Calculated properties

Formula  Symmetry  System  Functional  Remark  Highest-frequency Γ mode without LO–TO splitting [cm⁻¹]  measured
trigonal AlAsSiSe  No. 156  -1% [11-20] uniaxial strain  rVV10  without LO-TO splitting  477  -
tetragonal niobium cobalt ruthenium silicide NbCoRuSi<sub>2</sub>  No. 119  keeping the NbCoNiSi<sub>2</sub> lattice  HSE  doubtful: the cells may be in different spin or electronic states, so their differences needn't come from the stated change; without LO-TO splitting  586  -
monoclinic ordered In<sub>0.5</sub>Ga<sub>0.5</sub>SeI  No. 8  -1.5% (010) biaxial strain  HSE06+D3(BJ)  without LO-TO splitting  268  -
monoclinic ordered Hf<sub>0.5</sub>Zr<sub>0.5</sub>SeTe  No. 12  -0.8% (100) biaxial strain  r²SCAN+D3(BJ)  without LO-TO splitting  233  -
galena (PbS)  -  -  HSE  without LO-TO splitting  36  highest zone-centre phonon = 65 cm⁻¹ (at 300 K)
hexagonal intermetallic HfAu<sub>5</sub>  No. 189  -  PET-OMat-S (machine-learned potential)  without LO-TO splitting  133  -
trigonal intermetallic Sc<sub>2</sub>PdAl<sub>6</sub>  No. 164  -  GGA-PBEsol  without LO-TO splitting  381  -
rhombohedral NaGeCl<sub>3</sub>  No. 161  +1.5% (0001) biaxial strain  GGA-PBEsol  without LO-TO splitting  291  -